DFT results

With GGA-PBEsol, we obtain for FeCoNi2 [P4/mmm] (-1% biaxial strain in the (001) plane) a net magnetic moment μ of 1.35 Bohr magnetons per atom. With HSE, we obtain for the magnesium vanadium oxide MgV2O6 [C2/m, no. 12] (remark: doubtful: the cells may differ in a second way, such as a distortion that only some of them made, so their differences needn't come from the stated change) a calculated E_g^dir of 4.292 eV. With HISS, we obtain for Cr2Ta2C3 [C2/m] (+3% biaxial strain in the (010) plane) a calculated electronic band gap of 0.00 eV. With DFT-LDA, we obtain for the cesium rubidium thallium chloride CsRb2TlCl4 [I4/mmm, no. 139] (remark: doubtful: it includes the strain energy of another functional's geometry) an energy of mixing ΔE_mix (reference states: Rb3TlCl4 and Cs3TlCl4, both in space group I4/mmm) of -0.905 meV per atom. With PBEsol+SOC, we obtain for the Fe-Co-Al compound FeCo3Al2 [P4/mmm, no. 123] a N(E) within ~0.4 eV of E_F of 0.517 states/eV per atom, a largest local spin magnetic moment μ_spin of 2.785 μ_B and a maximum on-site orbital magnetic moment (absolute value) of 0.052 μ_B. With MACE-MPA-0 (machine-learned potential), we obtain for Y4AsP2Te [Cmmm, no. 65] a compression modulus of 79 GPa. With GGA-PBEsol, we obtain for ordered In0.25Ga0.25Al0.5P [Pmm2, no. 25] (remark: without LO-TO splitting) a highest optical phonon frequency at Γ of 431 1/cm. Calculations on the sodium lithium phosphide NaLi2P [Fm-3m, no. 225] with r²SCAN yield an orientationally averaged effective hole mass (harmonic average) of 0.399 m₀. With r²SCAN+rVV10, we obtain for the yttrium manganese ruthenium silicide Y2Mn3RuSi4 [C222, no. 21] a N(E) within ~0.4 eV of E_F of 0.482 states/eV per atom, an electron spin polarization in an energy window around E_F of -10.04 %, a largest local spin magnetic moment μ_spin of 2.881 μ_B and an energy of mixing ΔE_mix (reference states: YMn2Si2 and YRu2Si2, both in space group I4/mmm) of -6.609 meV per atom. When unstrained TiSi2 (Fddd) is measured, the volume is 14.14 Å³/atom (diffraction). With r²SCAN+rVV10, we obtain for C54 TiSi2 [Fddd, no. 70] ((100) in-plane biaxial strain of +0.8%) an average volume per atom of 14.1 Å^3/atom. Calculations on Hf4IrAg [P4/mmm] with GGA-PBEsol yield an average volume per atom of 19.2 Å^3/atom. Calculations on the Ti-Co-Ni-Al compound Ti2Co3NiAl6 [I4mm, no. 107] (pressurized to 6 GPa) with GGA-PBEsol yield an average volume per atom of 12.4 Å^3/atom. Calculations on TaSi2C3 [P3m1, no. 156] (+1% uniaxial strain parallel to [0001]) with HSEsol yield an average volume per atom of 11.5 Å^3/atom. With DFT-LDA, we obtain for ScRu2GeP [I4mm] an average volume per atom of 15.2 Å^3/atom. Calculations on the hafnium tantalum carbide Hf2TaC2 [R-3m, no. 166] (fixed Hf2ZrC2 cell) with r²SCAN yield a ρλ along the c-axis of 15.36 10⁻¹⁶ Ω m². Calculations on the francium thallium gallium chloride Fr2TlGaCl6 [Fm-3m, no. 225] with GGA-PBEsol yield a c44 of 5.81 GPa, a ν_H of 0.324, a speed of sound (longitudinal, polycrystalline) of 2.656 km s⁻¹, a polycrystalline transverse sound velocity of 1.354 km s⁻¹ and an elastic Debye temperature θ_D of 144.0 K. With SevenNet-0 (machine-learned potential), we obtain for Sc2AuZnSi2 [P-6m2] a compression modulus of 89 GPa. Measurements on Hf0.5Zr0.5O2 (orthorhombic Pca2_1 (ferroelectric), Pca21) find a static permittivity of 32 (film, 10 nm, 300 K, capacitance-electric field measurement). With GGA-PBEsol, we obtain for ordered Hf0.5Zr0.5O2 [Pmn21, no. 31] (-1.5% uniaxial strain parallel to [100]) a static k value of 25.8. With PET-OMAD-S (machine-learned potential), we obtain for marcasite-type RuN2 (pressurized to 6 GPa) an average volume per atom of 8.6 Å^3/atom. With TM, we obtain for MgHg2Te3 [Cmc21] an orientationally averaged effective hole mass (harmonic average) of 0.191 m₀. Calculations on In3BN2P2 [P-4m2, no. 115] ((001) in-plane biaxial strain of -1.5%) with HSE (remark: without LO-TO splitting) yield a highest optical phonon frequency at Γ of 675 1/cm. With vdW-DF-cx, we obtain for Hf2CN4 [P-3m1, no. 164] (-1% uniaxial strain parallel to [0001]) a calculated E_g^dir of 2.658 eV. With r²SCAN, we obtain for the yttrium gallium germanide Y2GaGe [Amm2, no. 38] a mass per unit volume of 5.721 g cm⁻³, a mean nearest-neighbour distance of 2.814 angstrom, a unit-cell parameter a of 3.987 angstrom, a lattice constant b of 4.326 angstrom, a lattice constant c of 10.77 angstrom and a mean distance between the yttrium site and the 7 closest atoms of 3.069 angstrom. With PET-OMat-S (machine-learned potential), we obtain for the Co-Fe compound Co2Fe3 [C2/m, no. 12] ((001) in-plane biaxial strain of -1.2%) (remark: without LO-TO splitting) a highest optical phonon frequency at Γ of 298 1/cm. Calculations on In2Al4Se3S3 [Cm, no. 8] with r²SCAN+D3(BJ) yield an E_f of -0.84 eV per atom. With WC, we obtain for Gd2ScInO [P4/mmm] (remark: not the ground state) a N(E) within ~0.2 eV of E_F of 0.887 states/eV per atom, an electron spin polarization in an energy window around E_F of -27.84 % and a largest local spin magnetic moment μ_spin of 6.974 μ_B. Calculations on Sc2RuNi [P4/mmm] with r²SCAN+SOC (remark: doubtful) yield a N(E) within ~0.2 eV of E_F of 0.380 states/eV per atom and an average electron speed at the Fermi level of 4.041 10⁵ m/s. Experiment gives ScNi2 (Fd-3m) a volume of 13.72 Å³/atom (diffraction). Calculations on C15 ScNi2 with r²SCAN yield an average volume per atom of 13.4 Å^3/atom. Calculations on Ca2TiO4 [Pbam] with GGA-PBEsol yield a lowest zone-centre optic mode frequency (negative when imaginary) of -218.3 1/cm, a ⟨ε_∞⟩ of 4.737 and a n_∞ (orientational average) of 2.176. Calculations on HfZrC2 [P4/mmm] with GGA-PBEsol yield a N(E) within ~0.4 eV of E_F of 0.152 states/eV per atom, a G_H of 181.2 GPa, an E_VRH of 436.3 GPa, a highest phonon frequency at q = 0 for the cell used in the calculation of 565.8 1/cm, an energy of mixing ΔE_mix (reference states: ZrC and HfC, both in space group Fm-3m) of 4.549 meV per atom and a ν_H of 0.204. Calculations on the Zr-Fe-Rh-Ga compound ZrFeRhGa [F-43m, no. 216] with HSE yield an average volume per atom of 14.5 Å^3/atom. With GGA-PBEsol, we obtain for B2Al4AsSb5 [P3m1, no. 156] a c44 of 31.66 GPa, a ν_H of 0.270, a theoretical Vickers hardness (H_v, empirical model) of 5.319 GPa, a speed of sound (longitudinal, polycrystalline) of 4.910 km s⁻¹, a polycrystalline transverse sound velocity of 2.757 km s⁻¹ and an elastic Debye temperature θ_D of 315.4 K.